DFT results

Mo2N3Ti (P-6m2)
functional: GGA-PBE
cell volume per atom: 10.0 Å3/atom

Li2CdGeO4 (C2/m)
functional: PBEsol+D3(BJ)
cell volume per atom: 9.9 Å3/atom
lab value: Li2CdGeO4 (Pmn21): volume = 11.65 Å³/atom (diffraction)

GaInO3 (Cm)
functional: GGA-PBEsol
cell volume per atom: 12.0 Å3/atom
lab value: GaInO3 (P63/mmc): volume = 11.42 Å³/atom (diffraction)

Ta4VN5 (P-6m2), -0.8% biaxial strain in the (0001) plane
functional: r2SCAN meta-GGA
cell volume per atom: 10.3 Å3/atom

WO2 (tungsten dioxide) (Cmcm)
functional: GGA-PBEsol
cell volume per atom: 9.7 Å3/atom
lab value: WO2 (P21/c): volume = 11.09 Å³/atom (diffraction)

YTlGe (Cmcm)
functional: MACE-MPA-0 (machine-learned potential)
cell volume per atom: 24.8 Å3/atom

MoS9W2 (Cmmm)
functional: GGA-PBEsol
cell volume per atom: 27.3 Å3/atom

HgMgSe2 (P3m1)
functional: r2SCAN meta-GGA
cell volume per atom: 27.9 Å3/atom

rhombohedral Sb (R-3m)
functional: GGA-PBE
cell volume per atom: 32.1 Å3/atom
lab value: volume = 29.99 Å³/atom (78 K, diffraction)

BN3ScY (Imm2)
functional: GGA-PBEsol
cell volume per atom: 11.6 Å3/atom

AuCuMg6 (P4/mmm)
functional: PET-OMat-S (machine-learned potential)
cell volume per atom: 19.1 Å3/atom

AlO6SbSr2 (Fm-3m), at 15 GPa
functional: PBE+D4
cell volume per atom: 11.0 Å3/atom

InN4Sc2Y (P2/m)
functional: GGA-PBEsol
cell volume per atom: 12.3 Å3/atom

FeIn7Ir2 (Fmm2)
functional: GGA-PBE
cell volume per atom: 21.6 Å3/atom

O3Rb2Sn2 (R-3m)
functional: SevenNet-0 (machine-learned potential)
cell volume per atom: 24.9 Å3/atom
lab value: volume = 23.07 Å³/atom (diffraction)

MgCdZn8Se10 (P3m1), +3% biaxial strain in the (10-10) plane
functional: r2SCAN meta-GGA
cell volume per atom: 24.5 Å3/atom

Al2GaInP4 (P3m1)
functional: PET-MAD-S 1.6 (machine-learned potential)
cell volume per atom: 21.7 Å3/atom

S3Se5W4 (P3m1), +1% biaxial strain in the (0001) plane
functional: rev-vdW-DF2
cell volume per atom: 19.9 Å3/atom

Fe2CoNi (Amm2)
functional: MACE-MPA-0 (machine-learned potential)
remark: doubtful: it relaxed to a cell whose proportions differ from the given one's by over 8%
cell volume per atom: 11.5 Å3/atom

Al3Fe (Pm-3m)
functional: GGA-PBE
remark: doubtful
cell volume per atom: 13.7 Å3/atom

Ni3AgCuIn (P-6m2), at 2.5 GPa
functional: GGA-PBEsol
cell volume per atom: 13.0 Å3/atom

BInSb2 (P-4m2)
functional: GGA-PBEsol
cell volume per atom: 25.4 Å3/atom

Zr5C2N3 (C2/m), +1.5% uniaxial strain along [100]
functional: r2SCAN meta-GGA
cell volume per atom: 12.6 Å3/atom

HfS5Se5V4 (P3m1), at 2 GPa
functional: PBE+D3(BJ)
cell volume per atom: 17.7 Å3/atom